First-principles data

Within r2SCAN+DMFT at 600 K with no U on the anions, paramagnetic, Sc₅HfTi₂N₈ [#12] (double counting: following, kelvin: 600, wavelength: 555) is found to have an energy of the lowest plasmon by DMFT, for the best-conducting or the mean polarisation of 1.96 eV. WRe₂N [#164] was studied in r2SCAN, where its formation energy equals -0.1 eV/atom. Nb₆IrSi [#200] was studied in r2SCAN, where its density equals 9.59 g/cm³, its energy above competing phases equals 62 meV/atom, its cohesive energy equals 6.73 eV/atom and its states at Fermi level equals 0.95 per eV per atom. tribarium diantimonide [#70] was studied in HSE06, where its net magnetic moment equals 0.0 μB/atom. Within PBEsol, Nb₂Tc₂C₃ [#12] is found to have a formation energy of -0.3 eV/atom. Within r2SCAN+rVV10, Cu2GeTe3 [Pm] is found to have a density of 6.25 g/cm³, an energy above competing phases of 82 meV/atom, a cohesive energy of 3.34 eV/atom and a states at Fermi level of 0.34 per eV per atom. In experiments on Cu2GeTe3 (diamond type), the density is 6.14 g/cm³. NbMo₂Al [#131] was studied in r2SCAN, where its net magnetic moment equals 0.0 μB/atom. The (113) facet of Zr₂OsPtSb₂ [#115] was studied in PBEsol, where its surface energy equals 1.9 J/m2. Within HSE06, GaAlSb₂ [#156] is found to have a calculated least direct gap of 1.08 eV. Within r2SCANh, strontium gallate [#11] is found to have a calculated band gap of 4.9 eV. Experiment gives SrGa2O4 (phase not stated) an optical gap of 4.7 eV (optical absorption). Within PBEsol, MgW₆O₁₂ [#146] is found to have a volume of 13 Å³/atom. Within HSE06, zirconium titanate [#13] is found to have a calculated band gap of 4.4 eV. Experimentally, ZrTiO4 (alloy, Pbcn) has a band gap of 3.65 eV (diffuse reflectance at room temperature). Ba₄AlNbO₈ [#65] was studied in r2SCAN, where its volume equals 15 Å³/atom. Within r2SCAN, Mo3O3N [P63/m] is found to have a formation energy of -1.4 eV/atom. Within DD-r2SCANH with spin-orbit coupling, ZnBe₃Se₄ [#121] is found to have a calculated band gap of 3.9 eV. The (211) facet of V₆IrSi [#210] was studied in r2SCAN, where its surface energy equals 3.0 J/m2. Within r2SCAN, LiSr₄Mg₇ON₇ [#156] is found to have a formation energy of -1.0 eV/atom. Within r2SCAN, CaLaCo₂H₆ [#225] is found to have a net magnetic moment of 0.0 μB/atom. TlScTe₂ [#166] was studied in r2SCAN+rVV10, where its net magnetic moment equals 0.0 μB/atom. Ta₂OsC₃ [#189] was studied in a learned potential, harmonic, on a structure that the potential relaxed and DFT didn't, where its lowest optical phonon at Γ (negative if imaginary) by a learned potential equals 135 cm⁻¹, its highest phonon at Γ without the LO shift by a learned potential equals 768 cm⁻¹, its lowest phonon among the waves that double the cell (negative if imaginary) by a learned potential equals 31 cm⁻¹, its most imaginary phonon (negative, or 0 if there is none) by a learned potential equals 0 cm⁻¹, its top of the phonon spectrum by a learned potential equals 778 cm⁻¹ and its mean phonon frequency by a learned potential equals 408 cm⁻¹. Within r2SCAN+rVV10, zincblende cadmium telluride is found to have a volume of 35 Å³/atom. In experiments on CdTe (F-43m), the volume is 34.01 Å³/atom (diffraction). BaRu2Sb2 [I4/mmm] was studied in r2SCAN, where its bulk modulus equals 62 GPa. Within AMSET without the carriers' screening of phonons (r2SCAN's bands fitted to HSE06's, with spin-orbit coupling), Ag₃Ge₂Si₃P₆ [#217] (temperature: 900, bands: hse06, carriers: electrons, doping: 19) is found to have a Seebeck coefficient with 10¹⁹ electrons per cm³ at 900 K by AMSET of -394 μV/K, a peak power factor with electrons at 900 K by AMSET of 61.1 μW/(cm K²), a peak power factor with electrons at 900 K by AMSET along the best axis of 61.1 μW/(cm K²), a ratio of the best axis's peak power factor with electrons at 900 K by AMSET to the worst axis's at that doping of 1.0 and a peak figure of merit with electrons at 900 K for an assumed lattice of 2.60. Within r2SCAN, the (010) facet of Ti₂GeO₆ [#58] is found to have a surface energy of 1.1 J/m2. Within r2SCAN, Cs₄ZnGa₂SnTe₈ [#9] is found to have a formation energy of -0.9 eV/atom. Within r2SCAN, the (211) facet of Os₈Al₄Ge₃Si₆ [#15] is found to have a surface energy of 2.3 J/m2. Within Boltzmann equation in r2SCAN+D4, GeSi₂As [#166] (temperature: 300) is found to have a mean lattice thermal conductivity at 300 K by the Boltzmann equation in r2SCAN of 37.74 W/(m K), a lattice thermal conductivity in r2SCAN with dispersion forces at 300 K in the worst direction of 3.01 W/(m K), a ratio of the best direction's lattice thermal conductivity to the worst's at 300 K by the Boltzmann equation in r2SCAN of 18.31, a mean width of the phonons, as a share of their frequency, in r2SCAN with dispersion forces at 300 K of 0.4 % and a share of the lattice thermal conductivity that is tunnelling between modes at 300 K by the Boltzmann equation in r2SCAN of 0.34 %. Within r2SCAN, CaPb₃TeS₃ [#221] is found to have a shear modulus of 31 GPa and a Young's modulus of 77 GPa. Within r2SCAN, HZO [#51] is found to have a density of 6.51 g/cm³, an energy above competing phases of 41 meV/atom and a cohesive energy of 7.63 eV/atom. Within Boltzmann equation in PET-MAD, on a structure that the potential relaxed and DFT didn't, ZrSnO₄ [#119] (temperature: 300) is found to have a share of the lattice thermal conductivity that is tunnelling between modes at 300 K by the Boltzmann equation in a learned potential of 1.55 %, a share of the heat-carrying phonons' scattering that is by four-phonon collisions at 300 K by the Boltzmann equation in a learned potential of 5.6 %, a free path beyond which half of the heat is carried at 300 K by the Boltzmann equation in a learned potential of 44.0 nm, a lattice thermal conductivity along a at 300 K by the Boltzmann equation in a learned potential of 23.11 W/(m K), a lattice thermal conductivity along b at 300 K by the Boltzmann equation in a learned potential of 23.11 W/(m K) and a lattice thermal conductivity along c at 300 K by the Boltzmann equation in a learned potential of 11.35 W/(m K). LaScNi₂Bi₂ [#115] (temperature: 300, bands: hse06) was studied in Boltzmann transport with scattering in proportion to the density of states (r2SCAN's bands fitted to HSE06's, with spin-orbit coupling), where its Seebeck coefficient without doping at 300 K, with scattering in proportion to the density of states equals 307 μV/K. Within HSE06, TlPaO3 [Pm-3m] is found to have a calculated band gap of 4.1 eV.